First-principles data

* hexagonal ZrNiAl in P-62m, No. 189: GGA-PBE cell volume per atom 16 Å^3/atom
* trigonal In<sub>3</sub>GaSe<sub>3</sub>S in P3m1, No. 156: PET-OMAD-S+D3(BJ) (machine-learned potential) cell volume per atom 26 Å^3/atom
* trigonal Y<sub>2</sub>Sc<sub>3</sub>AlN<sub>6</sub> in P3m1, No. 156: PET-OMat-S (machine-learned potential) cell volume per atom 12 Å^3/atom
* trigonal Se in P3<sub>1</sub>21, No. 152: revPBE+D3 cell volume per atom 26 Å^3/atom [experiment: volume = 27.10 Å³/atom (diffraction)]
* cubic KFe<sub>2</sub>S<sub>6</sub> in Fd-3m, No. 227, at 8 GPa: CHGNet 0.3.0 (machine-learned potential) (remark: not the ground state) cell volume per atom 17 Å^3/atom
* monoclinic Sn<sub>2</sub>Ge<sub>2</sub>SeTe<sub>3</sub> in Pm, No. 6: rev-vdW-DF2 cell volume per atom 29 Å^3/atom
* Nb2AsP in Pc: GGA-PBEsol cell volume per atom 16 Å^3/atom
* monoclinic In<sub>3</sub>Ga<sub>4</sub>AlAs<sub>8</sub> in Pm, No. 6, -1% biaxial strain in the (001) plane: PET-OMat-S (machine-learned potential) cell volume per atom 26 Å^3/atom
* Zn2GaSi in Fm-3m, at 12 GPa: LDA cell volume per atom 14 Å^3/atom
* half-Heusler HfNiSn in F-43m, No. 216, -3% uniaxial strain along [111]: optB88-vdW cell volume per atom 19 Å^3/atom [experiment: unstrained HfNiSn (F-43m): volume = 18.76 Å³/atom (diffraction)]
* rhombohedral AuBiOSe in R3m, No. 160: GGA-PBEsol cell volume per atom 19 Å^3/atom
* rhombohedral Li<sub>4</sub>In<sub>2</sub>GaBi in R-3m, No. 166: GGA-PBEsol cell volume per atom 19 Å^3/atom
* trigonal Cu<sub>2</sub>CdSnO<sub>4</sub> in P-3m1, No. 164, at 16 GPa: PET-OMat-S (machine-learned potential) cell volume per atom 13 Å^3/atom
* ZrRh in Pm-3m: GGA-PBE cell volume per atom 18 Å^3/atom [experiment: volume = 17.89 Å³/atom (diffraction)]
* monoclinic Mg<sub>4</sub>ZrSnO<sub>8</sub> in P2/m, No. 10, +1.5% biaxial strain in the (001) plane: MACE-MPA-0+D3(BJ) (machine-learned potential) cell volume per atom 12 Å^3/atom
* hexagonal RhSn in P6<sub>3</sub>/mmc, No. 194: GGA-PBEsol cell volume per atom 19 Å^3/atom [experiment: RhSn (P213): volume = 16.90 Å³/atom (diffraction)]
* trigonal Ti<sub>4</sub>S<sub>5</sub>Se<sub>3</sub> in P3m1, No. 156, P3m1 order with 25% unlike pairs: GFN1-xTB (tight binding) (remark: doubtful: it relaxed to a cell whose proportions differ from the given one's by over 8%) cell volume per atom 18 Å^3/atom
* Bi2O2Te in I4/mmm: MACE-MPA-0 (machine-learned potential) cell volume per atom 21 Å^3/atom
* C11b Cr2Al in I4/mmm: SevenNet-l3i5 (machine-learned potential) cell volume per atom 13 Å^3/atom
* rhombohedral Sn<sub>2</sub>GeSi in R3m, No. 160: GGA-PBE cell volume per atom 29 Å^3/atom
* MgY2O4 in I4/mmm: GGA-PBEsol cell volume per atom 12 Å^3/atom
* trigonal SbI<sub>3</sub>, +0.5% biaxial strain in the (0001) plane: PET-OMat-S+D3(BJ) (machine-learned potential) cell volume per atom 41 Å^3/atom [experiment: unstrained SbI3 (R-3): volume = 42.20 Å³/atom (diffraction)]
* monoclinic HfTiNb<sub>2</sub>N<sub>4</sub> in P2/m, No. 10, -0.5% uniaxial strain along [001]: PET-OMat-S (machine-learned potential) cell volume per atom 11 Å^3/atom
* monoclinic NbW<sub>2</sub>Mo in C2/m, No. 12, C2/m order with 67% unlike pairs: PET-OMAD-S (machine-learned potential) cell volume per atom 16 Å^3/atom